Simulation summary

crystal & space group & case & method & remark & result & observed \\
\hline
GeSi3 & R3m, No. 160 & - & HSE06@PBE & - & theoretical E_gap 1.1 eV & - \\
Al2CuPt & P4/mmm, No. 123 & - & DFT-PBEsol & - & bulk modulus B_0 168 GPa & - \\
Be & P6_3/mmc, No. 194 & (10-10) biaxial strain, ε = +0.75% & DFT-PBEsol & - & lattice parameter c 3.591 Å; ρ_calc 1.886 g/cm³; avg. NN distance r_NN 2.219 Å; min. Be–1NN distance 2.219 Å; first-shell Be bond distance (max.) 2.270 Å; strain along the (10-10) plane normal -0.169 % & unstrained Be (P63/mmc): density 1850 kg/m³ (at STP); unstrained Be (hexagonal close packing, P63/mmc): a = 2.28, c = 3.57 Å \\
cubic perovskite CsHgF3 & Pm-3m & at 10 GPa & DFT-PBEsol & without LO-TO splitting & ω_max(Γ) 483 cm⁻¹ & - \\
α-GeTe & R3m, No. 160 & - & DFT-PBEsol & - & lattice parameter along the a axis 4.160 Å; lattice parameter c 10.47 Å; ρ_calc 6.358 g/cm³; avg. NN distance r_NN 2.830 Å; min. Ge–1NN distance 2.830 Å; first-shell Ge bond distance (max.) 3.121 Å & a = 4.163 Å (powder X-ray diffraction), density 6.14 g/cm³ \\
BN & Fmm2, No. 42 & (010) biaxial strain, ε = -1% & DFT (LDA) & - & strain energy 6.317 meV atom⁻¹; average in-plane stress (σ_xx + σ_yy)/2 (tensile > 0) -11.80 GPa & - \\
strontiofluorite (SrF2) & - & at 12 gigapascals & MS2 & - & volume per atom 14 A^3/atom & SrF2 (Fm-3m) at ambient pressure: volume 15.54 Å³/atom (diffraction) \\
TiSiC2 & R3m, No. 160 & - & DFT (r2SCAN) & - & formation energy per atom -0.2 eV atom⁻¹ & - \\
rock-salt RbF & Fm-3m & at 2 GPa & DFT-PBEsol & - & average electron effective mass 0.45 m_e & - \\
Al2YScN4 & P4mm, No. 99 & - & SevenNet-l3i5+D3(BJ) (machine-learned potential) & without LO-TO splitting & ω_max(Γ) 829 cm⁻¹ & - \\
AlSb & F-43m, No. 216 & at 4 gigapascals & PET-OMAD-S (machine-learned potential) & - & bulk modulus B_0 66 GPa & AlSb (zincblende, F-43m) at ambient pressure: bulk modulus 58.2 GPa \\
MgGeAs2 & R-3m, No. 166 & - & SevenNet-l3i5 (machine-learned potential) & - & volume per atom 20 A^3/atom & - \\
zinc-blende CdTe & - & (001) biaxial strain, ε = +0.5% & GLLB-SC & - & reciprocal of the direction-averaged inverse hole effective mass 0.197 m_e & unstrained CdTe (F-43m): hole mass 0.72 m_e \\
ScInN2 & R-3m & - & r2SCAN+rVV10 & - & volume per atom 12 A^3/atom & - \\
tetragonal TiPbO3 & P4mm, No. 99 & - & GLLB-SC & - & theoretical E_gap 3.1 eV & - \\
ceria (CeO2) & Fm-3m & -2% uniaxial strain along [111] & LAK & doubtful & reciprocal of the direction-averaged inverse hole effective mass 1.492 m_e & - \\
Ge3Si & P-4m2, No. 115 & (001) biaxial strain, ε = +1.5% & DFT-PBEsol & - & bulk modulus B_0 68 GPa & - \\
L12 In3Y & - & (001) biaxial strain, ε = -1.5% & DFT-PBEsol & doubtful & avg. Fermi velocity v_F 7.035 10⁵ m/s & - \\
rock-salt SrSe & Fm-3m, No. 225 & (001) biaxial strain, ε = -1.5% & optB88-vdW & - & strain energy 5.192 meV atom⁻¹; average in-plane stress (σ_xx + σ_yy)/2 (tensile > 0) -1.880 GPa & - \\
BP & P6_3/mmc, No. 194 & - & DFT-PBE & doubtful: it includes the strain energy of another functional's geometry & energy relative to zinc blende 1218 meV atom⁻¹ & - \\
Al3P2N & Cmc2_1, No. 36 & - & PET-OMat-S (machine-learned potential) & - & formation energy per atom -0.8 eV atom⁻¹ & - \\
ZnCdS2 & P-4m2, No. 115 & - & PET-OMAD-S (machine-learned potential) & - & volume per atom 22 A^3/atom & - \\
AlCuSe2 & R-3m, No. 166 & - & SevenNet-l3i5 (machine-learned potential) & - & G_H 17.90 GPa; Young's modulus (Voigt–Reuss–Hill average) 48.97 GPa; elastic stiffness constant C11 81.08 GPa; elastic stiffness constant C12 32.09 GPa; elastic stiffness constant C13 41.67 GPa; elastic stiffness constant C33 218.1 GPa & - \\
hexagonal-diamond Ge & - & at 6 gigapascals & PET-OMAD-S (machine-learned potential) & - & volume per atom 21 A^3/atom & Ge (Fd-3m) at ambient pressure: volume 22.64 Å³/atom (298 K, diffraction) \\